First-principles data

Crystal, Space group, Case, Method, Remark, Result, lab value
PbAl2HfO6, P4/mmm, at 6 GPa, PBEsol, -, lattice parameter along the a axis 3.654 angstrom; c lattice constant 7.368 angstrom; density 9.039 g/cm³; nearest-neighbor distance averaged over all atoms 1.966 angstrom; shortest Hf–neighbor distance in the first coordination shell 2.412 angstrom; maximum distance from Hf to its first-shell neighbors 2.584 angstrom, -
Nb2O5, Pbam, -, PBE, -, atomic volume 17.9 Å³ per atom, Nb2O5 (C2/c): volume 11.91 Å³/atom (diffraction)
hexagonal WO3, P6/mmm, at 5 GPa, PBE, -, atomic volume 15.0 Å³ per atom, WO3 (P6/mmm) at ambient pressure: volume 14.99 Å³/atom (diffraction)
alpha-tin monoxide, -, -1.2% biaxial strain in the (001) plane, LDA, -, "near-Fermi-level density of states (DOS, window half-width ≈ 0.2 eV) 0.056 states/eV per atom", -
1T-lithium titanium disulfide, No. 164, -, revTPSS, -, calculated band-gap energy 0.00 eV, -
ScBN₂, No. 187, -, LDA, doubtful: it includes the strain energy of another functional's geometry, E_form -0.52 eV per atom, -
rhombohedral Bi2Se3, R-3m, -, optB88-vdW, -, calculated minimum direct band gap 0.299 eV, "band gap 0.3 eV (quintuple-layer structure, ARPES)"
ordered Ta₀.₅Nb₀.₅Al₃, No. 12, +1.2% biaxial strain in the (001) plane, PBEsol, -, lattice parameter along the a axis 9.466 angstrom; b-axis lattice constant 11.61 angstrom; c lattice constant 7.624 angstrom; density 5.691 g/cm³; nearest-neighbor distance averaged over all atoms 2.714 angstrom; shortest Al–neighbor distance in the first coordination shell 2.712 angstrom, -
marcasite-type RuAs2, Pnnm, -, r2SCAN, -, "G_VRH 119.5 GPa; isotropic Young's modulus in the Voigt–Reuss–Hill (VRH) scheme 288.4 GPa; Poisson's ratio (Hill) 0.207; polycrystalline longitudinal sound velocity 6.266 km s⁻¹; speed of sound (shear waves, polycrystal) 3.809 km s⁻¹", -
Pb₂LaIrO₆, No. 148, -, PBE, -, density 9.020 g/cm³; nearest-neighbor distance averaged over all atoms 2.145 angstrom; lattice parameter along the a axis 6.171 angstrom; c lattice constant 14.09 angstrom; avg. NN distance at the Pb site (12 neighbors) 3.018 angstrom, -
GST124, No. 166, +1% uniaxial strain along [1-100], PBEsol, -, lattice parameter along the a axis 4.272 angstrom; c lattice constant 38.71 angstrom; density 6.781 g/cm³; nearest-neighbor distance averaged over all atoms 2.973 angstrom; shortest Te–neighbor distance in the first coordination shell 2.933 angstrom; maximum distance from Te to its first-shell neighbors 3.245 angstrom, "unstrained GeSb2Te4 (21-layer polytype, R-3m): a = 4.252, c = 41.13 Å (powder, X-ray diffraction); unstrained GeSb2Te4 (stable, layered, R-3m): density 6.467 g/cm³ (calculated from lattice parameters)"
In2Ga3AlN6, Cm, +0.75% biaxial strain in the (100) plane, PBEsol, -, maximum distance from In to its first-shell neighbors 2.180 angstrom; lattice strain perpendicular to the (100) planes -0.371 %, -